Computed values

compound & symmetry & method & shear modulus [GPa] & Young's modulus [GPa] & experimental value \\
\hline
Co$_{4}$CuGaO$_{8}$ & #216 & r2SCAN & 91 & 242 & - \\
Hg3TeS2 & Imm2 & r²SCAN+rVV10 & 12 & 34 & - \\
CrMo$_{24}$W$_{7}$ & #225 & r2SCAN & 133 & 344 & - \\
Mn$_{3}$Ni$_{2}$P$_{3}$Rh & #38 & r2SCAN & 76 & 195 & - \\
OsReTa$_{2}$ & #225 & r2SCAN & 139 & 362 & - \\
GeRb$_{3}$S$_{3}$ & #12 & r2SCAN & 12 & 31 & - \\
CaGa$_{6}$Rh & #123 & r2SCAN & 31 & 82 & - \\
Mn$_{2}$NiS$_{4}$ & #227 & r2SCAN & 40 & 102 & - \\
ClI$_{2}$La$_{2}$ & #166 & r²SCAN+rVV10 & 10 & 27 & - \\
Ba$_{3}$Bi$_{4}$ & #63 & r²SCAN+rVV10 & 17 & 44 & - \\
DyZrSb & I4/mmm & r2SCAN & 46 & 115 & - \\
Li11Sr3 & Immm & r²SCAN+rVV10 & 7 & 17 & - \\
In$_{2}$STe$_{2}$ & #9 & r²SCAN+rVV10 & 15 & 37 & - \\
α-Sb$_{2}$Te$_{3}$ & - & r²SCAN+D4 & 19 & 46 & shear modulus 18 GPa (polycrystal, 300 K, resonant ultrasound), Young's modulus 45 GPa (polycrystal, 300 K, resonant ultrasound) \\
Ba$_{6}$Bi$_{3}$O$_{2}$ & #139 & r²SCAN+rVV10 & 14 & 37 & - \\
GaO$_{4}$Ru & #109 & r2SCAN & 93 & 246 & - \\
HfSeTa & #129 & r²SCAN+D4 & 48 & 118 & - \\
Hf$_{6}$N$_{5}$ & #12 & PBEsol & 136 & 346 & - \\
CaCu$_{3}$O$_{12}$Sn$_{4}$ & #204 & r²SCAN+U & 97 & 250 & - \\
Au2Sb3 & R-3m & r²SCAN+rVV10 & 26 & 70 & - \\
C$_{2}$Lu$_{2}$Re & #62 & r2SCAN & 92 & 226 & - \\
Cl$_{3}$LiNa$_{2}$ & #164 & r2SCAN & 17 & 44 & - \\
MnCo2 & P-3m1 & r2SCAN & 84 & 214 & - \\
beta-NaO$_{3}$V & - & r2SCAN & 23 & 57 & - \\